compound & symmetry & case & method & remark & result & expt. \\
\hline
Ga2AlBN2As2 & Pc & 2 + 2 superlattice & DFT-PBEsol & - & density of states within about 0.4 eV of the Fermi level 0.073 states/eV per atom & - \\
Mg2STe & R3m & - & DFT-PBEsol & - & lattice constant a 4.256 Å; lattice constant c 21.07 Å; density 3.139 g/cm³; mean distance to the nearest neighbour 2.535 Å; mean distance from Te to its 4 nearest neighbours 2.731 Å & - \\
MnFe2Ni & Pmmm & - & DFT-PBE & - & magnetic moment 2.20 μB/atom & - \\
MnCdSn2N2P2 & P3m1 & 1 + 1 superlattice & LAK & - & density of states within about 0.4 eV of the Fermi level 0.376 states/eV per atom; spin polarisation near the Fermi level -0.48 %; largest spin moment on one atom 3.052 μB & - \\
anti-Ruddlesden–Popper Ca4As2O & I4/mmm & - & DFT-PBEsol & - & density 3.488 g/cm³; mean distance to the nearest neighbour 2.551 Å; lattice constant a 4.508 Å; lattice constant c 15.28 Å; mean distance from As to its 9 nearest neighbours 3.129 Å & a = 4.537 Å \\
PbGeSn2S2Se2 & P4/mmm & 1 + 1 superlattice & PET-OMat-S (machine-learned potential) & - & shear modulus (Hill average) 25.00 GPa; Young's modulus (Hill average) 64.77 GPa; elastic constant C11 86.49 GPa; elastic constant C12 57.36 GPa; elastic constant C13 15.55 GPa; elastic constant C33 124.7 GPa & - \\
indium sulphide & - & freestanding sheet & r2SCAN+D3(BJ) & - & electron affinity 5.83 eV & - \\
CdZnSeS & P-4m2 & 4 + 4 superlattice & DFT-PBEsol & - & electron effective mass 0.10 m_e & - \\
RuPtNi2Si4 & Pm & 2 + 2 superlattice & DFT-PBE & - & formation energy -0.57 eV/atom & - \\
RuPtNi2Ge4 & Pm & - & DFT (LDA) & doubtful: it includes the strain energy of another functional's geometry & formation energy -0.39 eV/atom & - \\
indium(II) selenide & - & freestanding sheet, two layers, parallel, Se over a hollow & PBE+D3(BJ) & - & binding energy of the two layers 0.296 J/m² & - \\
Ba2CuO2Te & P4/mmm & - & r2SCAN+D3(BJ) & - & density of states within about 0.4 eV of the Fermi level 0.300 states/eV per atom & - \\
gallium monoselenide & - & freestanding sheet & PBEsol+D3(BJ) & - & ionization potential 5.91 eV & - \\
ZrPtGe & F-43m & - & DFT-PBE & doubtful: it includes the strain energy of another functional's geometry & formation energy -0.97 eV/atom & - \\
Li2VS2 & Fmm2 & - & DFT-PBE & - & density of states within about 0.4 eV of the Fermi level 0.487 states/eV per atom; spin polarisation near the Fermi level 33.06 %; largest spin moment on one atom 1.458 μB & - \\
molybdenum(IV) selenide & - & freestanding sheet & DFT (LDA) & - & formation energy -0.69 eV/atom & - \\